ZrTeHI [R3m, No. 160]
functional: r2SCAN+rVV10+SOC
conduction-band effective mass: 0.66 mₑ

BeHg2ZnTe4 [P-4m2, No. 115]
functional: r2SCAN
conduction-band effective mass: 0.07 mₑ

KRb3Li4Te4 [P-1, No. 2]
functional: r2SCAN
conduction-band effective mass: 0.26 mₑ

Ag3AlGa2S6 [P31c, No. 159], ε = +2.4% along [11-20], all other strain components zero
functional: r2SCAN
remark: doubtful: the result may have an error that comes from the set-up or the analysis
conduction-band effective mass: 0.41 mₑ

CdZnS2 [P3m1]
functional: LDA
conduction-band effective mass: 0.15 mₑ

BaPbTeO6 [P312, No. 149]
functional: r2SCAN+D3(BJ)
conduction-band effective mass: 0.47 mₑ

Cu2NbVO6 [R3, No. 146], uniaxial strain ε = -3% along [0001]
functional: EV93
remark: doubtful
conduction-band effective mass: 2.95 mₑ

Al2Ge2O7 [P43212, No. 96]
functional: vdW-DF-cx
conduction-band effective mass: 0.34 mₑ

FeGa3 [P42/mnm], +2.25% shear strain between [100] and [001]
functional: GLLB-SC
conduction-band effective mass: 1.12 mₑ

AsNO [Cc], on the lattice of PNO
functional: WC
conduction-band effective mass: 0.44 mₑ

C3H3IO2 [Cmce, No. 64], at 1.5 gigapascals
functional: r2SCAN+rVV10
conduction-band effective mass: 1.77 mₑ

beta-germanium nitride, (11-20) biaxial strain, ε = +3%
functional: PBEsol
conduction-band effective mass: 0.23 mₑ

C6H12N2S4Sn [C2/c]
functional: optB88-vdW
conduction-band effective mass: 2.28 mₑ

GeBr4 [I-42m], at 3 GPa
functional: LDA
remark: doubtful
conduction-band effective mass: 0.89 mₑ

Cd4MgHgBe2Te8 [Imm2, No. 44], applied [001]–[010] shear of +1.2%
functional: r2SCAN
conduction-band effective mass: 0.13 mₑ

B3 beryllium selenide, (111) biaxial strain, ε = -1%
functional: PBEsol
conduction-band effective mass: 0.34 mₑ

PbMg4S3Se2 [I4mm]
functional: r2SCAN
conduction-band effective mass: 0.36 mₑ

ZnSnO2 [Pmmn, No. 59]
functional: r2SCAN
conduction-band effective mass: 0.20 mₑ

strontium zirconium selenide [Pnma, No. 62]
functional: PBEsol
remark: doubtful: the gap is so narrow that the bands may be inverted
conduction-band effective mass: 0.42 mₑ

calomel (mercurous chloride)
functional: r2SCAN+D3(BJ)
conduction-band effective mass: 0.59 mₑ

Sc4SeSTe4 [Pm, No. 6]
functional: r2SCAN+D3(BJ)
conduction-band effective mass: 0.52 mₑ

stibnite-type bismuth sulfide, under biaxial strain of +3% in the (100) plane, other dimensions fixed
functional: LDA
conduction-band effective mass: 0.41 mₑ
experimental value: Bi2S3 (Pnma): electron mass 0.76 m_e (polycrystal, 3.4e+19 carriers per cm³, 295 K)

Ba3ZnTaNbO9 [P3m1, No. 156]
functional: r2SCAN
conduction-band effective mass: 0.95 mₑ

ZrMoWO8 [Cm, No. 8], at 6 gigapascals
functional: revTPSS
remark: doubtful
conduction-band effective mass: 1.63 mₑ

delafossite CuAlO2 [R-3m], +2% uniaxial strain along [0001], other dimensions held
functional: r2SCAN
conduction-band effective mass: 0.68 mₑ

CsS3Cl [R3m, No. 160]
functional: AM05
remark: doubtful
conduction-band effective mass: 4.75 mₑ

Sn3Si3N8 [C2, No. 5], uniaxial strain ε = +0.5% along [001]
functional: PBEsol
conduction-band effective mass: 0.25 mₑ

MgZnC [P-43m, No. 215]
functional: mBJ
conduction-band effective mass: 0.49 mₑ

Cs2HfClBr5 [I4mm], on the lattice of Cs2TiClBr5
functional: PBEsol
remark: doubtful
conduction-band effective mass: 1.26 mₑ

C16H22Br6F2N2Pb [P-1]
functional: LDA
conduction-band effective mass: 2.12 mₑ

Na3VSSe3 [R3m, No. 160]
functional: r2SCAN
conduction-band effective mass: 3.00 mₑ

Ba2CoZnO2S2 [P3m1, No. 156], (0001) biaxial strain, ε = +3.6%
functional: r2SCAN
conduction-band effective mass: 2.60 mₑ